| crystal | space group | case | theory | remark | result | experimental value |
|---|---|---|---|---|---|---|
| monoclinic GeSiN2O | Cc | point defect Br_O, sublattice concentration 1/6 | PBEsol | doubtful | substitution energy E_sub 4.81 eV | - |
| fcc La | - | (001) facet, d_slab = 10.2 Å | CHGNet 0.3.0 (machine-learned potential) | - | E_surf 0.54 J/m2 | - |
| PtNiSi2 | P4mm | - | LDA | - | density of states N(E) averaged over approximately EF ± 0.2 eV 0.270 states/eV per atom; average electron speed at the Fermi level 5.595 10⁵ m/s | - |
| cubic BaF2 | - | neutral point defect V_Ba, in the fluorine-rich limit, using a cell of 24 atoms | PBEsol | - | defect formation energy 1.91 eV | - |
| α-Ta2C | - | - | PBEsol | - | density of states N(E) averaged over approximately EF ± 0.2 eV 0.238 states/eV per atom; average electron speed at the Fermi level 4.456 10⁵ m/s | - |
| monoclinic KLaAl8 | C2/m | neutral point defect V_Al (site 1 of 4), 30-atom host supercell, chemical potentials taken from the elemental phases | PBE | - | defect formation energy 1.03 eV | - |
| hexagonal W5Ge3 | P6_3/mcm | neutral point defect W_Ge, in the germanium-rich limit, using a cell of 32 atoms | PET-OMAD-S (machine-learned potential) | - | defect formation energy 0.17 eV | - |
| tetragonal YB4 | P4/mbm | point defect F_B (site 2 of 3), sublattice concentration 1/32 | LDA | - | substitution energy E_sub 1.40 eV | - |
| monoclinic CdMnCl4 | C2/m | - | LDA | doubtful | harmonic mean of the directional hole effective masses 1.570 m_0 | - |
| hexagonal BN | P-6m2 | free-standing 2D crystal, number of layers: 3 | rev-vdW-DF2 | - | ionization energy 5.95 eV | - |
| monoclinic SnSSe | Cm | free-standing 2D crystal, number of layers: 2 | LDA | doubtful | electron affinity 5.45 eV | - |
| rock-salt AlAs | Fm-3m | (001) facet, d_slab = 15.8 Å | PBE | - | electron work function 4.61 eV | - |
| orthorhombic WMo2 | Fmmm | (001) facet, d_slab = 6.7 Å | PBE | - | density of states N(E) averaged over approximately EF ± 0.2 eV 0.940 states/eV per atom | - |
| orthorhombic ordered Mg0.5Hg0.5Se0.25S0.75 | Fmm2 | - | PBEsol | - | average distance from Se to its 4 nearest neighbors 2.601 Å | - |
| orthorhombic W2MoGeSi5 | Fmm2 | - | PET-MAD-S 1.6 (machine-learned potential) | - | formation enthalpy -0.28 eV atom⁻¹ | - |
| tetragonal ordered CsCaBr2.5Cl0.5 | I4/mmm | - | PET-OMat-S+D3(BJ) (machine-learned potential) | - | Debye characteristic temperature from elastic data 187.4 K | - |
| monoclinic MoSTe | Cm | free-standing 2D crystal, 1 layer thick | MACE-MPA-0+D3(BJ) (machine-learned potential) | - | formation enthalpy -0.48 eV atom⁻¹ | - |
| AuCd-type MoIr | - | (001) facet, d_slab = 9.6 Å | vdW-DF-cx | doubtful: it includes the strain energy of another functional's geometry | E_surf 3.20 J/m2 | - |
| 2H-WTe2 | - | free-standing 2D crystal, number of layers: 3 | r2SCAN | - | ionization energy 4.73 eV | - |
| triclinic Sn3Se4S2 | P-1 | - | r2SCAN+D3(BJ) | - | formation enthalpy -0.48 eV atom⁻¹ | - |
| rhombohedral GeSb2Se2Te2 | R3m | free-standing 2D crystal, 1 layer thick | PBEsol | doubtful | ionization energy 4.28 eV | - |
| cristobalite-type BPO4 | I-4 | Ge substituting for B, 1 in 5 | r2SCAN | - | unit-cell edge length a 4.501 Å; unit-cell parameter c 6.830 Å; ⟨dNN⟩ (dopant site, 4-fold coordination) 1.904 Å; ΔV/V (per-atom volumes) 9.562 % | - |
| SnBiSbTe4 | - | free-standing 2D crystal | PBEsol | - | electron affinity 4.33 eV | - |
| orthorhombic Fe4Ni | Fmmm | (010) facet, d_slab = 5.9 Å | PBEsol | - | E_surf 2.68 J/m2 | - |
| orthorhombic TiWAl | Fmm2 | (001) facet, d_slab = 20.9 Å | WC | - | theoretical band gap 0.00 eV | - |
| YIn2N3 | Immm | (010) surface, 9.7 Å film | PBE | - | ionization energy 4.06 eV | - |
| hexagonal CaCu5 | P6/mmm | point defect Y_Ca, sublattice concentration 1/6 | PBEsol | - | substitution energy E_sub -0.42 eV | - |
| rhombohedral KBiS2 | R-3m | - | r2SCAN | - | average volume per atom 27.3 Å3/atom | volume = 27.18 Å³/atom (293 K, diffraction) |
| rhombohedral ordered Sn0.2Ge0.2Si0.6 | R3m | point defect In_Sn (site 2 of 2), sublattice concentration 1/6 | revPBE | - | density of states N(E) averaged over approximately EF ± 0.4 eV 0.086 states/eV per atom | - |
| orthorhombic Zn2CdS3 | Cmc2_1 | - | PBE | - | crystallographic density Dx 4.274 g/cm3; mean nearest-neighbour distance 2.394 Å; unit-cell edge length a 11.88 Å; b-axis length 6.866 Å; unit-cell parameter c 6.464 Å; average distance from Cd to its 4 nearest neighbors 2.565 Å | - |
| orthorhombic ordered WS1.5Te0.5 | Pmc2_1 | free-standing 2D crystal, number of layers: 2 | PBE+D3(BJ) | - | theoretical smallest direct gap 0.811 eV | - |
| cubic Na2Te | Fm-3m | (110) facet, d_slab = 12.9 Å | LDA | - | electron affinity 3.02 eV | - |